DFT results

Zr₂TiNi₂Si₃ [No. 36] by r2SCAN+rVV10 → formation energy -0.91 eV per atom
Ca₄AsSe₂Cl [No. 139] by SCAN+rVV10 → formation energy -2.11 eV per atom
germanium selenide [No. 51] by TM (remark: doubtful: it includes the strain energy of another functional's geometry) → formation energy -0.17 eV per atom [experiment: GeSe (Pnma): formation enthalpy -50.3 kJ/mol, or -0.26066 eV/atom (298.15 K)]
Au₆In₂SnSb [No. 187] by HSE (remark: doubtful: it includes the strain energy of another functional's geometry) → formation energy -0.01 eV per atom
Ni2Ru2Al5Si3 [Fmm2] by PET-OMat-S (machine-learned potential) → formation energy -0.42 eV per atom
TaNi₇ [No. 225] by BLYP (remark: doubtful: it includes the strain energy of another functional's geometry) → formation energy -0.07 eV per atom
ZnGa₂SeTe₃ [No. 1], P1 ordering, 42% unlike pairs by PET-OMAD-S (machine-learned potential) → formation energy -0.39 eV per atom
Lu₂Co₃NiSi₄ [No. 24] by r2SCAN+rVV10 (remark: doubtful: it includes the strain energy of another functional's geometry) → formation energy -0.79 eV per atom
CdNbO3 [R-3] by GGA-PBEsol → formation energy -2.05 eV per atom
Sr4ZnCdGe4O2S12 [P-4] by GGA-PBEsol → formation energy -1.28 eV per atom
ScSnH₅ [No. 71] by PET-MAD-S 1.6 (machine-learned potential) → formation energy 0.14 eV per atom
NbAg2 [Immm] by LDA+SOC (remark: doubtful: it includes the strain energy of another functional's geometry) → formation energy 0.25 eV per atom
ZnSn₂Se₃ [No. 71] by GGA-PBEsol → formation energy -0.40 eV per atom
Ba₂Sr₂Zn [No. 139] by AM05 → formation energy 0.08 eV per atom
SrSnSe₂ [No. 8] by vdW-DF → formation energy -1.46 eV per atom
ScBi [Pm-3m] by MACE-MPA-0 (machine-learned potential) → formation energy -0.43 eV per atom
BaCaSn₂O₆ [No. 123] by MACE-MPA-0 (machine-learned potential) → formation energy -2.28 eV per atom
VMo₅Ge₂ [No. 115] by TM → formation energy -0.32 eV per atom
NiCo₂CuSn₄ [No. 12] by HSE → formation energy 0.08 eV per atom
MoWFe₂As₄ [No. 6] by GGA-PBEsol → formation energy -0.16 eV per atom
MgAg₂SnS₄ [No. 111] by GGA-PBEsol → formation energy -0.53 eV per atom
ordered W₀.₅Mo₀.₅Pt [No. 65] by HSE (remark: doubtful: it includes the strain energy of another functional's geometry) → formation energy -0.24 eV per atom
Ge₃SSe₂Te₃ [No. 156] by rev-vdW-DF2 → formation energy -0.05 eV per atom
strontium plumbate [No. 74] by MACE-MPA-0 (machine-learned potential) → formation energy -1.88 eV per atom [experiment: SrPbO3 (Pnma): formation enthalpy -949.4 kJ/mol (powder, 298.15 K, isoperibol solution calorimetry in 6M HCl)]